First-principles data

C4H10N4S2 (P21/c) / r2SCAN+D3(BJ) / computed band gap 3.7 eV
orthorhombic tin(II) selenide (Pnma) / r2SCAN+rVV10 / volume 27 Å³/atom; vs measured: SnSe (Fm-3m): volume 27.27 Å³/atom (diffraction)
SnTe3 (Cmcm) / SevenNet-0 (machine-learned potential) (remark: doubtful: it includes the strain energy of another functional's geometry) / energy relative to the P4/nmm structure 0.09 meV/atom
TiNb3C3 (R3m) / PET-MAD-S 1.6 (machine-learned potential) (remark: without LO-TO splitting) / highest zone-center phonon frequency 654 cm-1
SrCuSn (P63/mmc) / WC / density of states within about 0.2 eV of the Fermi level 0.899 states/eV per atom
ScAuSnS3 (Cmcm) / r2SCAN meta-GGA / mean electron effective mass 0.35 m_e
Ca4Ni4Si3Ge (R3) / r2SCAN meta-GGA / formation energy -0.6 eV/atom
BaIn2O4 (R-3m) / DD-r2SCANH / computed band gap 3.1 eV; vs measured: BaIn2O4 (monoclinic, P21/c): band gap 2.8 eV (powder, diffuse reflectance)